HfZrSO3 (Amm2)
functional: SevenNet-0 (machine-learned potential)
remark: doubtful: the cell and its end members may not have kept one structure
E_mix (ref. HfZrO4 and HfZrS4, both Cmmm): 89.29 meV per atom

tetragonal Fe2B (I4/mcm)
functional: PBEsol
average DOS within approximately ±0.4 eV of the Fermi level: 0.878 states/eV per atom
spin polarisation of the electronic states near the Fermi level: -6.10 %
largest local magnetic moment (spin contribution): 1.678 Bohr magnetons
expt.: ordered moment 1.9 μB (tetragonal CuAl2-type, for Fe)

anti-CdI2-type Ag2F, C substituting for F, 11.1% C
functional: LDA
average DOS within approximately ±0.4 eV of the Fermi level: 0.237 states/eV per atom

LiAlS2 (R3m), Pb substituting for Al, 1 in 7
functional: PBEsol
substitution energy E_sub: 2.30 eV

CdZnIn4O8 (F-43m), N substituting for O (next to 1 Cd and 3 In), 12.5% N
functional: LDA
calculated max. energy gap near E_F: 0.418 eV
calculated HOMO-LUMO gap: 0.000 eV

CdI2-type PdTe2(11-20) surface, 6.1 Å film
functional: PBE
surface energy γ: 0.52 J/m^2

Li2AgSn2 (I41/amd), (001) surface, 9.9 Å film
functional: PBEsol
average nearest-neighbour interatomic distance: 2.734 Å
film thickness (nucleus to nucleus): 8.177 Å
shortest nearest-neighbor distance: 2.703 Å

LiMgH3 (R3c)
functional: PBE
unit-cell edge length a: 4.957 Å
lattice parameter c: 13.32 Å
density ρ: 1.204 g/cc
average nearest-neighbour interatomic distance: 1.925 Å
shortest nearest-neighbor distance: 1.922 Å